First-principles data

As4CdGa4Se (space group R3m) (+2% uniaxial deformation along [11-20]) was studied in DFT-PBEsol, where its volume equals 23.9 Å³ per atom.
Within r2SCAN+D3(BJ), C2N2Te2 (space group P2_12_12_1) (at 2 gigapascals) is found to have a volume of 20.9 Å³ per atom.
RhC6N6H3 (space group P-31m) (-2.4% (0001) biaxial strain) was studied in rVV10, where its volume equals 13.3 Å³ per atom.
Within DFT-PBEsol, MnFeCoNi (space group I-4m2) (at 12 GPa) is found to have a volume of 9.9 Å³ per atom.
FeMnNi3Pd2Pt (space group Pm) was studied in PET-OMat-S (machine-learned potential), where its volume equals 13.3 Å³ per atom.
Measurements on AgInS2 (R-3m) find a volume of 19.76 Å³/atom (diffraction). Within DFT (LDA), the silver indium sulfide AgInS2 (space group P3m1) is found to have a volume of 23.5 Å³ per atom.
Ag8Ni (space group I4/mmm) (-1.5% biaxial strain in the (001) plane) was studied in DFT-r2SCAN, where its volume equals 16.4 Å³ per atom.
Within DFT-PBEsol, Ba4Bi2S (space group I4/mmm) is found to have a volume of 43.1 Å³ per atom.
CdSe4TeZn4 (space group R3m) was studied in DFT-PBEsol, where its volume equals 24.5 Å³ per atom.
Within DFT (LDA), the beryllium mercury sulfide BeHg3S4 (space group P-43m) is found to have a volume of 21.4 Å³ per atom.
intermetallic IrPd3 (space group Pm-3m) was studied in rMS-RPBEl, where its volume equals 14.5 Å³ per atom.
Within HSE12s, intermetallic La2NiPdZn (space group Imm2) is found to have a volume of 22.1 Å³ per atom.
Pd5Ag2Sb (space group I4/mmm) was studied in DFT-r2SCAN, where its volume equals 16.1 Å³ per atom.
Within DFT (LDA), the hafnium zirconium oxide HfZrO4 (space group Pm) is found to have a volume of 10.9 Å³ per atom.
Experiment gives W (Pm-3n) a volume of 16.42 Å³/atom (diffraction). W (space group Pm-3n) was studied in GFN1-xTB (tight binding), where its volume equals 17.7 Å³ per atom.
In experiments on unstrained NbS (P-6m2), the volume is 15.55 Å³/atom (diffraction). the niobium sulfide NbS (space group P-6m2) (+1.5% (0001) biaxial strain) was studied in PET-OMat-S (machine-learned potential), where its volume equals 16.2 Å³ per atom.